DFT results

[LDA] YPt3Cu6Au3 (space group Imm2): heat of formation = -0.32 eV/atom
[r2SCAN] HfTa3N6 (space group P21/m): V/N = 10.9 A^3/atom
[r2SCAN] Ti3CrC4 (space group P63/mmc): total magnetic moment per atom = 0.00 μB per atom
[r2SCAN+U] Cr2Mo3O12 (space group C2/c): heat of formation = -2.06 eV/atom
[r2SCAN] Mg8AlSi7As16 (space group P-4): ρ_calc = 3.56 g/cm³, decomposition energy (negative if stable) = 33 meV/atom, E_coh per atom = 3.41 eV/atom, density of states at the Fermi level = 0.34 per eV per atom
[r2SCAN] Rh2GeSb (space group Pmc21): total magnetic moment per atom = 0.00 μB per atom
[the study of a defect (r2SCAN, against HSE06's band edges, with one trapped carrier's self-interaction removed)] BaTeS3 (space group Pnma), Sb on Te's site: defect formation energy (DFE) with EF at the center of the band gap, under defect-favoring growth conditions = 0.35 eV
[r2SCAN] SnIrO4 (space group Cmmm), neutral O vacancy, O-rich: defect formation energy = 3.61 eV
[r2SCAN] ScNiRh2B (space group P4/mmm), (212) surface, no spin: specific surface energy = 2.42 J/m^2
[r2SCAN] YAgSe2 (space group Pnma): bulk modulus B0 = 53 GPa
[r2SCAN] Pd15ZnBi4 (space group P4/mmm): modulus of rigidity (G) = 39 GPa, Young's modulus (Y) = 108 GPa
[vdW-DF3-opt2] CuNb8Si2S16F6 (space group P3m1): V/N = 18.8 A^3/atom
[r2SCAN] Mg3Ti2N4 (space group P-3m1): ρ_calc = 3.76 g/cm³, decomposition energy (negative if stable) = 35 meV/atom, E_coh per atom = 5.10 eV/atom, density of states at the Fermi level = 0.18 per eV per atom
[r2SCANh] Mg11Al6Ti6O32 (space group R-3m): V/N = 10.3 A^3/atom
[r2SCAN] C15 LaIr2, elements: metals: lowest energy change on exchanging the positions of two dissimilar atoms = 4.65 eV
[r2SCAN] GdLuScH3O3 (space group Imm2): ρ_calc = 6.99 g/cm³, decomposition energy (negative if stable) = 52 meV/atom, E_coh per atom = 5.50 eV/atom
[derived from a search for surface states (r2SCAN)] SrSi4O9 (space group P21): bulk bandgap retention at the surface with a semilocal functional = 94 %
[HSE06] lanthanum niobate (LaNbO4) (space group P21/c): calculated energy gap = 4.91 eV [experiment: LaNbO4 (C2/c): optical gap 4.35 eV (from a fit that allows for excitons, at an unstated temperature, by diffuse reflectance, on a powder)]
[r2SCAN] Ba6Ga2O9 (space group I4/m): total magnetic moment per atom = 0.00 μB per atom
[r2SCAN+rVV10] ordered CuGa0.75Al0.25Te2 (space group C2), (100) surface: specific surface energy = 0.59 J/m^2
[r2SCAN] FeIr2Be (space group Fm-3m): ρ_calc = 15.19 g/cm³, decomposition energy (negative if stable) = 22 meV/atom, E_coh per atom = 6.05 eV/atom, density of states at the Fermi level = 0.35 per eV per atom
[r2SCAN+rVV10] OsIr2 (space group P3112): V/N = 14.0 A^3/atom
[r2SCAN] rhodium monoboride (RhB) (space group P-6m2), H at an interstitial site: binding energy (BE) of one additional H atom = -1.21 eV, volume change on inserting one H atom = 3.3 Å3, change in total magnetic moment of the cell on adding one H atom = 0.00 Bohr magnetons
[r2SCAN] BaLaPt4 (space group F-43m), (100) surface, another cut: specific surface energy = 1.15 J/m^2